Computed values

compound; space group; system; functional; remark; result; measured
NbTiC(11-20) slab; #156; film thickness 4.6 Å; PBEsol; -; surface energy γ 3.0 J/m²; -
AlGaInN3(11-20) slab; #156; film thickness 8.1 Å; HSE06@PBE; -; theoretical minimum direct band gap 2.092 eV; -
wurtzite GaN; P63mc; (10-10) surface, 11.2 Å film; HSE06@PBE; -; theoretical band gap Eg 2.6 eV; bulk GaN (wurtzite, P63mc): band gap 3.42 eV
zinc-blende boron nitride(110) slab; -; film thickness 8.9 Å; PBE; -; electron affinity 4.4 eV; BN (cubic, F-43m): electron affinity -0.3 eV
Mg3AsSb; #6; Sn_As defect, sublattice concentration 1/6; HSE06; doubtful; net magnetic moment of the simulation cell (spin only) 0.992 μ_B; -
InTe; P-6m2; sheet, 3 layers; MACE-MPA-0+D3(BJ) (machine-learned potential); -; energy of cleavage 0.3 J/m²; -
Sn4Pt(001) slab; #68; film thickness 9.6 Å; r²SCAN; -; electron work function 4.5 eV; Sn4Pt (orthorhombic Sn4Pt, Ccce): work function 4.7 eV (film, (010) face, photoemission secondary electron cut-off)
CuNiRu(110) slab; #107; film thickness 7.3 Å; r²SCAN; -; "electronic density of states near the Fermi level (within about 0.2 eV) 1.018 states/eV per atom; DOS spin polarization near EF -2.27 %; largest on-site spin moment 1.775 μ_B"; -
MgO (magnesium oxide); #225; (110) facet, film thickness 11.9 Å; r²SCAN; -; electron affinity 2.2 eV; MgO (rocksalt, Fm-3m): electron affinity 0.85 eV (300 K)
zinc-blende aluminum arsenide; -; -; PBE+D3; doubtful: it includes the strain energy of another functional's geometry; heat of formation -0.5 eV per atom; formation enthalpy -27.8 kcal/mol (298 K)
Ba3Zr2SnO9; Cmmm; -; r²SCAN; -; "a 5.902 Å; b-axis lattice constant 17.70 Å; lattice constant c 4.194 Å; D_calc 6.496 g/cm³; ⟨dNN⟩ 2.251 Å; average distance between Ba and its 12 nearest neighbours 2.956 Å"; -
2H-TaS2; P63/mmc; -; PW91; doubtful: it includes the strain energy of another functional's geometry; heat of formation -1.1 eV per atom; formation enthalpy -354 kJ/mol (powder, Kubaschewski's thermochemical tables)
corundum V2O3; R-3c; neutral O vacancy, 40-atom cell, O-rich; r²SCAN; doubtful: it includes the strain energy of another functional's geometry; defect formation enthalpy ΔHf 5.7 eV; -
rock-salt barium selenide(110) slab; #225; film thickness 9.3 Å; PBEsol; -; electron affinity 2.1 eV; BaSe (cubic, Fm-3m): electron affinity 0.95 eV (298 K)
diamond cubic silicon(111) slab; #227; d_slab = 9.4 Å, hydrogen termination; LDA; -; surface formation energy with respect to the bulk and H2 molecules 0.051 J/m²; -
Ge4S2TeSe; Pm; -; rVV10; -; "average distance between Se and its 3 nearest neighbours 2.630 Å; average distance between Te and its 3 nearest neighbours 2.795 Å"; -
MoTaN2; #164; Ta_Mo⁰ defect (site 1 of 2), supercell size: 32 atoms; PBE; -; "mean radial shift ⟨Δr⟩ of the defect's first neighbours (negative if inward) 0.000 Å; displacement d_max of the most displaced host atom 0.023 Å"; -
AlInN2; #156; -; TPSS; -; theoretical band gap Eg 1.0 eV; Al0.5In0.5N (alloy, wurtzite, P63mc): optical gap 2.56 eV (film, sputtered on sapphire, degenerate n-type 10^20-10^21 cm-3, Burstein-Moss shifted)
In2SeS; P-6m2; -; PET-OMat-S+D3(BJ) (machine-learned potential); -; heat of formation -0.5 eV per atom; -
D022 InPd3(100) slab; -; film thickness 8.2 Å; PBE; -; electron work function 4.6 eV; -
chalcopyrite CuGaSe2; I-42d; -; PBE; -; "a 5.678 Å; lattice constant c 11.27 Å; D_calc 5.325 g/cm³; ⟨dNN⟩ 2.443 Å; minimum nearest-neighbour distance 2.433 Å"; a = 5.618 Å, density 5.56 g/cm³ (chalcopyrite)
AlN; F-43m; (110) surface, 4.6 Å film; r²SCAN; -; valence band maximum below the vacuum level 5.4 eV; AlN (P63mc): ionisation energy 9.5 eV (air-exposed epitaxial film, unchanged after sputter and anneal, synchrotron ARUPS)
InAs (indium arsenide); -; (110) thin film, about 11 Å thick, with antimony in place of the outermost arsenic; LDA; -; theoretical minimum direct band gap 0.286 eV; -
CaV2O6 (calcium metavanadate); #12; (110) facet, film thickness 13.8 Å; PBEsol; -; electron affinity 4.9 eV; -
GaIn2As3(100) slab; #119; film thickness 4.2 Å; HSE06; -; valence band maximum below the vacuum level 5.4 eV; -
SnSi2Ge3; #44; V_Ge⁰ defect (next to 2 Ge and 2 Sn), 30-site supercell, all Δμ = 0 relative to the elemental phases; PBEsol; doubtful: it includes the strain energy of another functional's geometry; defect formation enthalpy ΔHf 1.9 eV; -
WZrN2; #187; V_N⁰ defect (next to 3 W and 2 Zr), 32-site supercell, all Δμ = 0 relative to the elemental phases; r²SCAN; doubtful: it includes the strain energy of another functional's geometry; defect formation enthalpy ΔHf 1.4 eV; -
ZnSe (zinc selenide); #119; at a (001) biaxial strain of -1%; PBE; -; "a 4.012 Å; lattice constant c 5.808 Å"; -
Fe2PtNi; C2/m; (010) surface, 6.7 Å film; PBE; -; "⟨dNN⟩ 2.482 Å; geometric slab thickness excluding atomic radii 5.297 Å; minimum nearest-neighbour distance 2.434 Å"; -
hcp zirconium(0001) slab; -; film thickness 5.2 Å; PET-MAD-S 1.6 (machine-learned potential); -; surface energy γ 1.6 J/m²; Zr (α (hcp), P63/mmc): mean surface energy 1.9 J/m²
NaBiSSe; Pmn21; (100) surface, 6.3 Å film; PBE0@PBE; -; valence band maximum below the vacuum level 5.4 eV; -
rhombohedral Sb; R-3m; (0001) surface, 11.1 Å film; PBE+D3(BJ); doubtful; electronic density of states near the Fermi level (within about 0.2 eV) 0.066 states/eV per atom; -